* (100) monoclinic PbSnS$_{2}$ surface [No. 12], 14.4 Å film: PBE EA 4.1 eV
* monoclinic Pb$_{4}$SSe$_{2}$Te [No. 8], 2D form, 2 layers: WC (remark: doubtful) EA 3.6 eV
* LiSi$_{2}$N$_{3}$, (110) slab, about 9 Å thick (on the ordered crystal's own axes), with Ag for the outermost Li: r2SCAN EA 2.5 eV
* 2H beta-GaSe, 2D form, 1 layer: r2SCAN+D3(BJ) EA 3.6 eV; vs experiment: GaSe (phase not stated): electron affinity 3.35 eV
* (11-20) wurtzite CuCl surface, 3.7 Å film: PBEsol EA 3.2 eV
* monoclinic Mg$_{2}$ZnCl$_{6}$ [No. 12], 2D form, 2 layers: HSE06@PBE EA 2.8 eV
* rhombohedral CaAsTe$_{3}$ [No. 148], 2D form, 2 layers: LDA EA 5.1 eV
* (100) tetragonal MgAs$_{2}$O$_{6}$ surface [No. 136], 8.9 Å film: r2SCAN EA 6.4 eV
* (0001) rhombohedral InGaO$_{3}$ surface [No. 148], 14.1 Å film: PBEsol EA 4.5 eV
* Sb$_{8}$Te$_{7}$S$_{5}$, 2D form: PBE0@PBE (remark: doubtful) EA 3.8 eV
* Si2CGe [P3m1], (11-20) surface, 6.8 Å film: PBEsol EA 4.4 eV
* monoclinic Sb$_{4}$Se$_{3}$Te$_{3}$ [No. 10], 2D form, 1 layer: HSE03 EA 4.7 eV
* yellow TlI, 2D form, 2 layers: rev-vdW-DF2 EA 3.0 eV; vs experiment: TlI (Cmcm): electron affinity 3 eV (p-type)
* (11-20) trigonal InAl$_{3}$P$_{4}$ surface [No. 156], 4.0 Å film: PBE EA 3.7 eV
* α-GeSe [No. 62], 2D form, 1 layer: PBE0@PBE EA 2.9 eV; vs experiment: GeSe (Pnma): electron affinity 4.27 eV (ionisation energy less the band gap)
* (101) tetragonal BaSrCl$_{4}$ surface [No. 123], 4.1 Å film: HSE06@PBE EA 1.8 eV
* (11-20) wurtzite BN surface, 5.1 Å film: PBE EA 2.6 eV; vs experiment: BN (cubic, F-43m): electron affinity -0.3 eV
* KNaH2, (110) film, about 10 Å thick ({100} on the underlying cubic axes), with Rb for the outermost K: LDA EA 1.0 eV
* (100) matlockite-type BaFCl surface, 8.7 Å film: r2SCAN EA 0.7 eV
* Bi$_{2}$Te$_{3}$, 2D form: PBEsol+D3(BJ) EA 4.4 eV
* (010) monoclinic ZrTiO$_{4}$ surface [No. 11], 3.8 Å film: PBE+U EA 3.1 eV
* (100) orthorhombic BAl$_{2}$As$_{2}$Sb surface [No. 44], 5.8 Å film: PBEsol EA 5.1 eV
* orthorhombic In$_{2}$O$_{2}$ClBr [No. 25], 2D form, 1 layer: LDA (remark: doubtful) EA 4.9 eV
* SnSi3 [R3m], (11-20) surface, 10.2 Å film, hydrogen-capped: HSEsol EA 3.4 eV